Li4SrSb2 in R-3m; SCAN0; theoretical smallest direct gap 2.938 eV
Na<sub>2</sub>PdO<sub>2</sub> in R-3m, rhombohedral; DFT-r2SCAN; density 3.780 g/cm³; mean distance to the nearest neighbour 2.237 Å; lattice constant a 3.390 Å; lattice constant c 24.42 Å; mean distance from the Pd site to its 6 nearest neighbours 2.185 Å; vs measured: Na2PdO2 (orthorhombic): density = 4.6 g/cm³ (X-ray density, X-ray diffraction)
NiNbTe in P3m1, trigonal; DFT (LDA); theoretical band gap 0.00 eV
YHfPt<sub>4</sub>Al<sub>2</sub> in P-6m2, hexagonal; DFT-PBEsol; elastic constant C33 239.1 GPa; elastic constant C44 58.52 GPa; Poisson's ratio (Hill average) 0.341; longitudinal speed of sound in a polycrystal 4.304 km/s; transverse speed of sound in a polycrystal 2.114 km/s; elastic Debye temperature 272.2 K
ScPtPdZn in I-4m2, tetragonal; DFT-r2SCAN; volume 15.6 Å³/atom
strontium scandate in Ama2, orthorhombic; SevenNet-0 (machine-learned potential); lowest optical phonon at the zone centre (negative if imaginary) -42.83 cm⁻¹
CdSnS<sub>2</sub> in P6<sub>3</sub>mc, hexagonal; rVV10; bulk modulus 37 GPa
Rb<sub>4</sub>HI<sub>2</sub>Cl in Cmmm, orthorhombic; MACE-MPA-0 (machine-learned potential); energy of formation -1.32 eV/atom
GePb<sub>2</sub>Te<sub>3</sub> in P-3m1, trigonal; DFT-r2SCAN; lowest optical phonon at the zone centre (negative if imaginary) -56.03 cm⁻¹
CaNi<sub>3</sub>ZnAl in P2/m, monoclinic, -1.5% uniaxial strain along [100]; DFT-r2SCAN; density of states within about 0.2 eV of the Fermi level 0.534 states/eV per atom; energy relative to the unstrained cell 1.497 meV/atom; uniaxial stress, positive in tension -2.174 GPa
Ta2Ge in I4/mcm; DFT (LDA); density of states within about 0.2 eV of the Fermi level 0.584 states/eV per atom
Sr<sub>2</sub>CaIn<sub>3</sub>Bi<sub>6</sub> in C2/m, monoclinic, +1.5% shear strain between [001] and [010]; DFT-HSE06; theoretical band gap 0.00 eV
Ti<sub>2</sub>NbMoN<sub>2</sub> in Imm2, orthorhombic, on the lattice of Ti2VMoN2; HISS; theoretical band gap 0.00 eV
Ca<sub>3</sub>Tl<sub>3</sub>SeS<sub>2</sub>Cl<sub>3</sub> in Cm, monoclinic, +2% uniaxial strain along [100]; rVV10 (remark: without LO-TO splitting); top optical phonon 239 cm-1
Ba2Al3GaTe8 in P-42m; DFT-PBEsol; hole mass (harmonic mean over directions) 0.297 m_e; highest zone-centre vibration of the computed cell 350.9 cm⁻¹; energy of mixing from BaAl2Te4 and BaGa2Te4 in the P4/nbm structure 0.177 meV/atom; shear modulus (Hill average) 14.45 GPa; Young's modulus (Hill average) 36.34 GPa; Poisson's ratio (Hill average) 0.258
HfMoNiSi2 in I-4m2; rVV10; theoretical band gap 0.00 eV
ZrSn<sub>2</sub>S<sub>5</sub>Se in P3m1, trigonal, +1.6% biaxial strain in the (0001) plane; PET-OMat-S+D3(BJ) (machine-learned potential); energy relative to the unstrained cell 5.295 meV/atom; mean in-plane stress, positive in tension 2.235 GPa
Na<sub>7</sub>TaO<sub>6</sub> in R3, rhombohedral; r2SCAN+D3(BJ) (remark: doubtful: it includes the strain energy of another functional's geometry); energy of formation -2.00 eV/atom
4H-silicon carbide; DFT-PBEsol (remark: without LO-TO splitting); top optical phonon 908 cm-1; vs measured: SiC (3-layer polytype, F-43m): highest zone-centre phonon = 795 cm⁻¹ (Raman)
MgZn<sub>3</sub>S<sub>2</sub>Te<sub>2</sub> in R3m, rhombohedral; DFT-r2SCAN (remark: doubtful); lattice thermal conductivity along the c axis at 300 K 4.493 W/(m K)
GaAsS4 in I-4, at 1.5 GPa; DFT-PBEsol; theoretical smallest direct gap 1.867 eV
CsRbSc2O4 in P-6m2; DFT-PBEsol (remark: without LO-TO splitting); top optical phonon 569 cm-1
BaSrO<sub>4</sub> in Cmmm, orthorhombic; DFT-r2SCAN; energy of formation -2.06 eV/atom
CdBeSSe in Pmn21; DFT-r2SCAN; lattice constant a 3.852 Å; lattice constant b 6.859 Å; lattice constant c 6.320 Å; density 4.623 g/cm³; mean distance to the nearest neighbour 2.239 Å; mean distance from Be to its 4 nearest neighbours 2.249 Å
TiRhPt in P6<sub>3</sub>/mmc, hexagonal; DFT-HSE06; density of states within about 0.2 eV of the Fermi level 0.485 states/eV per atom
SrCdS<sub>2</sub>O<sub>8</sub> in P-3m1, trigonal; DFT-PBEsol (remark: doubtful); hole mass (harmonic mean over directions) 2.549 m_e
magnesium aluminum oxide in Cmcm, orthorhombic, +0.5% uniaxial strain along [001]; AM05; theoretical band gap 5.07 eV
Ba<sub>3</sub>GeO<sub>5</sub> in P-43m, cubic; DFT-r2SCAN; volume 19.2 Å³/atom
VZn<sub>3</sub> in Pm-3m, cubic; MACE-MPA-0 (machine-learned potential); energy of formation -0.03 eV/atom
LuScIn<sub>2</sub>N<sub>4</sub> in Cmmm, orthorhombic; DFT-r2SCAN; mean electron mass 0.10 m_e
1T-tin(IV) sulfide, +0.75% shear strain between [1-100] and [0001]; DFT (LDA); energy relative to the unstrained cell 0.041 meV/atom; shear stress 0.086 GPa
TaPd<sub>2</sub>Ni in P4/mmm, tetragonal, -3.6% biaxial strain in the (001) plane; DFT-PBEsol (remark: without LO-TO splitting); top optical phonon 266 cm-1